Crystal	Symmetry	Case	Theory	Remark	Result	measured
beta-PtI$_{2}$	-	-	WC	doubtful: it includes the strain energy of another functional's geometry	formation energy from the elements -0.31 eV/atom	PtI2 (phase not stated): formation enthalpy = -16.7 kJ/mol, or -0.0577 eV/atom (298 K)
Cs$_{2}$TeCl$_{2}$Br$_{4}$	I4/mmm, No. 139	-	rMGGAC	-	effective mass of electrons 0.54 m0	-
SrP$_{2}$O$_{6}$	C2/m, No. 12	-	r2SCAN	-	hole effective mass m$_{h}$* harmonically averaged over directions 2.572 m0	-
Sr$_{2}$PI	P-3m1, No. 164	-	PBEsol	-	Debye temperature (elastic) 196.6 K	-
CuAgSb	P4/nmm, No. 129	-	PBEsol	-	formation energy from the elements 0.07 eV/atom	-
ordered In$_{0.5}$Ga$_{0.5}$P$_{0.25}$As$_{0.75}$	Fmm2, No. 42	-	MACE-MPA-0 (machine-learned potential)	-	V/N 25.9 Å³ per atom	-
CaZnBr$_{2}$	R-3m, No. 166	-	r2SCAN	-	mean high-frequency relative permittivity 3.052; zero-frequency electronic refractive index (directional average) 1.747; extraordinary minus ordinary refractive index -0.160	-
Ca$_{2}$LaAlN	P4/mmm, No. 123	-	HISS	-	V/N 24.7 Å³ per atom	-
MgScCu$_{4}$	F-43m, No. 216	on the lattice of MgYCu4	HSE06	-	D(E) averaged from about 0.2 eV below to about 0.2 eV above E$_{F}$ 0.427 states/eV per atom	-
ZrIn2Ga	I4/mmm	-	r2SCAN	-	D(E) averaged from about 0.2 eV below to about 0.2 eV above E$_{F}$ 0.285 states/eV per atom; ⟨v$_{F}$⟩ 7.678 10⁵ m/s; unscreened plasma energy averaged over polarisation directions 4.852 eV; Drude plasma frequency for light polarized in the basal plane 4.981 eV; ħω_p,c 4.582 eV; bulk resistivity × MFP, directional mean 17.86 10⁻¹⁶ Ω m²	-
AuPbCl3	Pm	-	HSE06	-	calculated smallest valence-to-conduction band gap at the same k-point 4.381 eV	-
CaCu5-type SrPt$_{5}$	-	+2.4% biaxial strain in the (10-10) plane	HSE06	-	D(E) averaged from about 0.2 eV below to about 0.2 eV above E$_{F}$ 0.484 states/eV per atom; strain-induced change in total energy 19.51 meV atom⁻¹; average of the two in-plane principal stresses (tension taken as positive) 6.811 GPa	-
V$_{2}$Fe	Fmmm, No. 69	-	PBEsol	-	calculated bandgap energy 0.00 eV	-
BeCdO$_{2}$	I-42d, No. 122	at 3 GPa	HSE06	-	calculated smallest valence-to-conduction band gap at the same k-point 3.053 eV	-
ordered Mg$_{0.2}$Zn$_{0.8}$S$_{0.6}$Se$_{0.4}$	R3m, No. 160	-	PBEsol	-	effective mass of electrons 0.15 m0	-
ordered Zr$_{0.5}$Ti$_{0.5}$N	C2/m, No. 12	-	r2SCAN-L	-	calculated bandgap energy 0.00 eV	-
NbTa2W3	Amm2	-	r2SCAN	-	formation energy from the elements -0.06 eV/atom	-
ZrCuGa$_{2}$	P4/nmm, No. 129	-	r2SCAN	-	lowest Γ-point phonon frequency excluding acoustic modes (imaginary reported as negative) 67.66 cm^-1	-
2H-Ag	-	-	PET-OMAD-S (machine-learned potential)	-	V/N 16.6 Å³ per atom	volume = 17.81 Å³/atom (diffraction)
CaCoF$_{6}$	R-3m, No. 166	on the lattice of BaCoF6	r2SCAN	-	magnetic moment per atom 0.62 Bohr magnetons per atom	-
BaMn$_{2}$Ge$_{2}$	I4/mmm, No. 139	-	PBEsol+SOC	-	magnetic moment per atom 0.85 Bohr magnetons per atom	-
Sc2ZrCu3	P4/mmm	-	HSE06	doubtful: it includes the strain energy of another functional's geometry	formation energy from the elements -0.20 eV/atom	-
Zr3Mo	Immm	-	r2SCAN	without LO-TO splitting	highest phonon wavenumber at q = 0 (without LO–TO splitting) 191 cm^-1	-
In3Al2P2Sb3	R3m	on the lattice of In3Ga2P2Sb3	r2SCAN	-	lowest Γ-point phonon frequency excluding acoustic modes (imaginary reported as negative) 29.27 cm^-1	-